SnSeTe, nanosheet / DFT-HSE06 / theoretical band gap 0.39 eV
MoSe2 (molybdenum diselenide), nanosheet / DFT-PBEsol / valence band maximum below the vacuum level 5.35 eV
IrO2 (iridium oxide), nanosheet, +2% in-plane biaxial strain / vdW-DF / electron work function 6.82 eV
Y2Si2O5Se2 (space group I4/mmm, no. 139), under an applied pressure of 4 GPa / DFT-HSE06 / theoretical band gap 1.61 eV
TaInS2Se2 (space group Pm, no. 6), (100) biaxial strain, ε = -0.5% / DFT (LDA) / theoretical band gap 0.00 eV
cubic strontium fluoride / SCAN / hole effective mass mh* harmonically averaged over directions 2.254 m0
YScSi2O7 (space group C2), +1.8% shear strain between [010] and [100] / DFT-PBEsol / strain-induced change in total energy 0.732 meV/atom / σ_shear 1.046 GPa
wurtzite boron nitride, (0001) biaxial strain, ε = +0.75% / PBE+D3(BJ) / static relative permittivity 6.9; vs expt.: unstrained BN (phase not stated): static permittivity 7.1
KLaCr2O6 (space group P4/mmm) / DFT (LDA) / electronic density of states near the Fermi level (within about 0.2 eV) 0.512 states/eV per atom / spin polarisation of the electronic states near the Fermi level 99.43 % / maximum spin magnetic moment on a single atom 2.017 Bohr magnetons
GeSSe, sheet, -1.5% biaxial strain in its plane / DFT (LDA) (remark: doubtful) / electron work function 5.73 eV
PbSiGe2 (space group P3m1, no. 156) / DFT-PBEsol / formation energy 0.26 eV/atom
W2NbTaS8 (space group Pmm2, no. 25), (010) biaxial strain, ε = +4.5% / DFT (LDA) / strain-induced change in total energy 56.52 meV/atom / average in-plane stress (σxx + σyy)/2 (tensile > 0) 10.75 GPa
WC-type vanadium nitride / DFT-PBEsol / density of states at the Fermi energy 0.139 states/eV per atom
AuCu3-type Pd3La, (001) biaxial strain, ε = -3% / PET-MAD-S 1.6 (machine-learned potential) / strain-induced change in total energy 19.75 meV/atom / average in-plane stress (σxx + σyy)/2 (tensile > 0) -6.182 GPa
Ti3SrBa2O9 (space group Amm2, no. 38) / SevenNet-0 (machine-learned potential) / formation energy -3.15 eV/atom
NaLiCu2Se2 (space group P4mm) / MACE-MPA-0 (machine-learned potential) / minimum optical phonon frequency ω_min at the Γ point (imaginary modes negative) 66.64 cm⁻¹
AlGa3O6 (space group R3, no. 146), (0001) biaxial strain, ε = +1.6% / DFT-PBEsol / mean atomic volume 9.6 A^3/atom
SnGe2SiO8 (space group Cmmm), -1.5% uniaxial strain along [100], other dimensions held / DFT-PBEsol / strain-induced change in total energy 3.634 meV/atom / tension-positive uniaxial stress -7.541 GPa
Ni2Co3Si10 (space group C2/m, no. 12), uniaxial strain ε = -1% along [010] / DFT-PBE / electronic density of states near the Fermi level (within about 0.4 eV) 0.220 states/eV per atom / strain-induced change in total energy 0.771 meV/atom / tension-positive uniaxial stress -1.933 GPa
Ru2Ta4N3 (space group C2/m, no. 12), (001) biaxial strain, ε = +0.75% / MACE-MPA-0 (machine-learned potential) / mean atomic volume 12.8 A^3/atom
TiSi (titanium monosilicide) (space group Cmmm, no. 65), (001) biaxial strain, ε = -1.5% / SCAN / theoretical band gap 0.00 eV; vs expt.: unstrained TiSi (Pnma): band gap 0 eV (metallic, no gap)
In6TeS5, nanosheet, -1.5% uniaxial strain along the shortest lattice vector / DFT-PBE / theoretical smallest direct gap 2.075 eV
γ-tungsten trioxide / HSE06@PBE / theoretical smallest direct gap 2.956 eV; vs expt.: smallest direct gap 3.5 eV (direct optical gap, photoelectrochemical)
Pd6Ge2Si (space group P-6) / PET-MAD-S 1.6 (machine-learned potential) / incompressibility 156 GPa
ReMoW2Te8 (space group Pm, no. 6) / DFT-r2SCAN / electronic density of states near the Fermi level (within about 0.4 eV) 0.319 states/eV per atom
AlP (space group P-6m2) / LAK / electronic density of states near the Fermi level (within about 0.2 eV) 0.245 states/eV per atom / average Fermi velocity 13.24 10⁵ m/s / energy relative to wurtzite 736.7 meV/atom
NaInW2O8 (sodium indium tungstate) (space group P2, no. 3) / PET-OMAD-S+D3(BJ) (machine-learned potential) / incompressibility 120 GPa
HfZrCl8 (space group P2), +0.75% biaxial strain in the (001) plane / PBE+D3(BJ) / strain-induced change in total energy 0.107 meV/atom / average in-plane stress (σxx + σyy)/2 (tensile > 0) 0.243 GPa
Cd2AsCl (space group P3m1, no. 156), (0001) biaxial strain, ε = -2.4% / DFT-PBE / strain-induced change in total energy 9.816 meV/atom / average in-plane stress (σxx + σyy)/2 (tensile > 0) -2.038 GPa
NiAgPI (space group R3m, no. 160) / DFT-PBEsol / mean atomic volume 19.9 A^3/atom
YScAl4N6 (space group Cm), +1.5% biaxial strain in the (001) plane, other dimensions held / SCAN / conduction-band effective mass 0.46 m0
wurtzite indium phosphide / DFT-PBEsol (remark: without LO-TO splitting) / highest phonon wavenumber at q = 0 (without LO–TO splitting) 327 cm⁻¹; vs expt.: InP (zincblende, F-43m): highest zone-centre phonon 308.2 cm⁻¹ (4.2 K, quoted from earlier work)